First-principles data

* KTlO (C2/m), -3.6% uniaxial strain along [010]: DFT (PBEsol) lattice parameter along the a axis 13.00 Å, b lattice parameter 3.475 Å, unit-cell edge length c 6.298 Å, ρ 6.371 g cm⁻³, mean nearest-neighbour (NN) spacing 2.449 Å, shortest Tl–neighbor distance in the first coordination shell 2.362 Å; vs measured: KTlO (C2/m): a = 12.87, b = 3.621, c = 6.286 Å (structure determination, on the paper's own axes)
* Fe₃As₂O₈ (P1̄), +1% biaxial strain in the (001) plane: PBEsol+DMFT maximum PM-phase persistent d-shell moment 3.872 μ_B, largest instantaneous d-shell moment m_inst 3.890 μ_B
* Sr₃PbS₄ (P4/mmm): DFT (r2SCAN) stiffness matrix element C13 18.88 GPa, stiffness matrix element C33 122.8 GPa, stiffness matrix element C44 23.46 GPa, isotropic Poisson ratio (VRH) 0.244, longitudinal sound speed in the polycrystalline material 4.653 km s⁻¹, transverse acoustic velocity vT in polycrystalline form 2.709 km s⁻¹
* C₁₀H₄O₂Se₄ (P1̄): r2SCAN+rVV10 formation enthalpy -0.06 eV/atom
* Mo₇Ru (Im3̄m): MACE-MPA-0 (machine-learned potential) bulk modulus B0 292 GPa
* HfO2 (P42/nmc), +0.8% uniaxial strain along [110]: hybrid DFT (HSE06) (remark: doubtful) reciprocal of the direction-averaged inverse hole effective mass 1.557 m_e
* CoPd₂Ni₆ (C2/m): DFT (r2SCAN) total magnetic moment per atom 0.78 μB per atom
* ordered MnSe₀.₅Te₀.₅ (Pmmn), +1% biaxial strain in the (001) plane: DFT (r2SCAN) (remark: not the ground state) lattice parameter along the a axis 4.034 Å, b lattice parameter 5.764 Å, unit-cell edge length c 7.982 Å, ρ 5.663 g cm⁻³, mean nearest-neighbour (NN) spacing 2.771 Å, shortest Mn–neighbor distance in the first coordination shell 2.719 Å
* BaZrSn₂O₇ (C2): DFT (PBEsol) (remark: doubtful: two programs disagree under PBEsol) reciprocal of the direction-averaged inverse hole effective mass 2.611 m_e
* Cd₄S₂SeTe (C2): DFT (PBEsol) mean atomic volume 27.8 Å^3/atom
* Cu₂ZnO₄ (I4₁/a), +1.2% biaxial strain in the (001) plane: DFT (PBEsol) mean atomic volume 9.8 Å^3/atom
* Pt₅PdSe₁₂ (C2/m): rev-vdW-DF2 formation enthalpy -0.35 eV/atom